- CoIn2TiO6 (R3): OFR2 net magnetic moment 0.30 μB per atom
- MoCo3SiGe3 (P1): vdW-DF-C09 density of states within about 0.2 eV of the Fermi level 0.818 states/eV per atom
- TiCo (Pnma): PBEsol bulk modulus 174 GPa [lab value: TiCo (Pm-3m): bulk modulus = 154 GPa]
- orthorhombic Ni5Fe2Mn (Cmmm, orthorhombic): MEAM (force field) shear modulus (Hill average) 70.01 GPa, Young's modulus (Hill average) 185.7 GPa, Poisson's ratio (Hill average) 0.326, longitudinal speed of sound in a polycrystal 5.697 km/s, transverse speed of sound in a polycrystal 2.893 km/s, elastic Debye temperature 428.7 K
- In2Ga4Te5Se (Cm), -1.5% biaxial strain in the (010) plane: HSE06+D3 lattice constant a 17.60 Å, lattice constant b 4.138 Å, lattice constant c 10.51 Å, density 5.484 g/cm³, mean distance to the nearest neighbour 2.598 Å, shortest distance from Se to its first shell of neighbours 2.441 Å
- triclinic C4H10N4O2 (P-1, triclinic): LDA (remark: doubtful) hole mass (harmonic mean over directions) 6.239 m_e
- monoclinic PdSi2 (C2/m, monoclinic): LAK density of states within about 0.2 eV of the Fermi level 0.244 states/eV per atom
- Li2CdSiS2Se2 (Pc): PBEsol volume 21.9 Å³ per atom
- tetragonal Ca2AsH (P4/nmm, tetragonal), in the unit cell of Ca2SbH: PBEsol elastic constant C33 70.89 GPa, elastic constant C44 21.40 GPa, Poisson's ratio (Hill average) 0.191
- tetragonal AlCd4Hf5 (P4/mmm, tetragonal), +0.5% biaxial strain parallel to (001): HSE06 theoretical band gap 0.00 eV
- tetragonal nickel digermanide (I4/mmm, tetragonal): PBEsol+DMFT largest lasting moment of a d shell in the paramagnet 0.087 μB, largest instantaneous moment of a d shell 0.995 μB, mass enhancement of the quasiparticles 1.242
- triclinic Hg3STe2 (P1, triclinic): PBEsol volume 28.0 Å³ per atom
- rhombohedral Ti2WSi2C5 (R3m, rhombohedral): r2SCAN theoretical band gap 0.00 eV
- tetragonal TiSrBaS4 (I4mm, tetragonal), in the unit cell of BaSrZrS4: B3PW91 theoretical band gap 1.13 eV
- Rh2Al3 (P-3m1): PBEsol volume 15.2 Å³ per atom
- trigonal Mo3Cr4Nb2 (P-3m1, trigonal): SevenNet-0 (machine-learned potential) volume 14.5 Å³ per atom